crystal & space group & system & method & result & experimental value \\
\hline
MgPd₃ & Pmmn, orthorhombic & - & DFT-r2SCAN & lattice constant a 4.541 Å; lattice constant b 5.638 Å; lattice constant c 4.779 Å; density 9.326 g/cm³; mean distance to the nearest neighbour 2.760 Å; shortest distance from Pd to its first shell of neighbours 2.757 Å & - \\
hexagonal barium titanium selenide & - & - & optPBE-vdW & computed band gap 0.0 eV & band gap 0.2 eV (polarised FTIR transmission) \\
RaSrSTe & P2/m & Pm order with 67% unlike pairs & OFR2 & computed band gap 2.0 eV & - \\
ordered Si₁.₅Ge₀.₅C & Cm, monoclinic & (001) in-plane biaxial strain of -1.5% & DFT-r2SCAN & density of states within about 0.4 eV of the Fermi level 0.126 states/eV per atom & - \\
Sc6Co3AsP2 & C2 & at 10 GPa & DFT-r2SCAN & volume 16 Å³/atom & - \\
Zr4Ta4SiGe3 & Pm & on the lattice of Zr4Mo4SiGe3 & DFT-r2SCAN & density of states within about 0.4 eV of the Fermi level 0.493 states/eV per atom; shear modulus (Hill average) 109.4 GPa; Young's modulus (Hill average) 279.2 GPa; Poisson's ratio (Hill average) 0.276; longitudinal speed of sound in a polycrystal 5.760 km/s; transverse speed of sound in a polycrystal 3.202 km/s & - \\
PbCu₂SiTe₄ & I222, orthorhombic & - & SCAN & computed band gap 0.2 eV & - \\
In₂PbFeCl₆ & R3̄, rhombohedral & - & PBEsol+DMFT & largest lasting moment of a d shell in the paramagnet 3.857 μB; largest instantaneous moment of a d shell 3.877 μB & - \\
Ca₃Ni₇SiGe & R3̄m, rhombohedral & R3̄m site ordering, fraction of unlike pairs = 0% & PET-OMat-S (machine-learned potential) & energy relative to the R3m order -2.692 meV/atom & - \\
Ag₂AuSb₄ & C2/m, monoclinic & (001) in-plane biaxial strain of -1% & HISS & density of states within about 0.2 eV of the Fermi level 0.439 states/eV per atom & - \\
Ni₂CoAl₃ & P3m1, trigonal & - & r²SCAN+rVV10 & formation energy -0.2 eV/atom & - \\
ZrCoZn₅ & P4/mmm, tetragonal & - & MACE-MPA-0 (machine-learned potential) & shear modulus (Hill average) 44.99 GPa; Young's modulus (Hill average) 116.7 GPa; elastic constant C11 154.7 GPa; elastic constant C12 49.25 GPa; elastic constant C13 82.26 GPa; elastic constant C33 127.5 GPa & - \\